Compound	Space group	System	observed	Theory	Remark	Work function Φ [eV]
orthorhombic Nb2WCN2 (010)	Amm2	4.4 Å slab	-	PBE	-	3.70
orthorhombic Ti3MoCN (010)	Imm2	4.2 Å slab	-	PBE+rVV10L	-	3.52
orthorhombic NiCu2 (010)	Immm	8.8 Å slab	-	PBE	-	4.76
cubic lanthanum hexaboride (111)	Pm-3m	7.2 Å slab	work function 2.8 eV (single crystal, (111) face, 300 K, field-emission retarding potential)	r2SCAN+rVV10	-	4.48
Si2CGe	R3m	(11-20) surface, 5.0 Å film	-	revPBE+D3(BJ)	-	4.74
monoclinic ordered CoGe0.5Si0.5 (100)	P21	13.6 Å slab	-	PBE	-	4.51
GdSb	Fm-3m	(001) surface, 15.3 Å film	-	LDA	-	4.32
CuSe	P4/nmm	sheet, 1 layer	-	PBE+D3(BJ)	-	5.56
ordered NbS0.5Te1.25Se0.25	-	2D form	-	PBEsol	doubtful	5.09
WTa3O8	Cmmm	(010) surface, 7.1 Å film	-	PBE	-	5.00
tetragonal CoCuAl2 (110)	P4/mmm	4.0 Å slab	-	PBEsol	-	4.76
tetragonal hafnium silicon telluride (100)	P4/nmm	7.3 Å slab	-	PBE	-	4.29
hexagonal ScCd3 (0001)	P63/mmc	9.6 Å slab	-	rev-vdW-DF2	-	4.15
L12 FeNi3 (111)	Pm-3m	8.1 Å slab	-	PBEsol	-	5.16
Be3ZnO4	-	(010) surface slab, ~10 Å thick, indexed on the ordered crystal's axes, outermost O replaced by S	-	PBE	-	4.97
NiFe	-	(110) surface slab, roughly 9 Å in thickness, a {100} face of the cubic parent, outermost iron substituted with aluminum	-	PBE	-	4.56
CaAu2Cd	Fm-3m	(110) surface, 7.3 Å film	-	PBEsol	-	3.62
TaS2	-	neutral Ta vacancy in a sheet, 36-atom cell	-	PBEsol	-	6.03
trigonal MnCo2 (0001)	P-3m1	17.9 Å slab	-	PBEsol	doubtful	4.94
Pt2Mo-type MoNi2 (001)	-	11.4 Å slab	-	PBE	-	5.12
AuBiAsCl	R3m	sheet, 3 layers	-	vdW-DF-C09	doubtful	5.13
trigonal Ga2CO (11-20)	P3m1	6.7 Å slab	-	PBE+D3(BJ)	doubtful	5.05
MoReSe2S2	-	2D form	-	LDA	-	4.57
theta-CuGa2 (001)	-	17.3 Å slab	-	PBEsol	-	4.74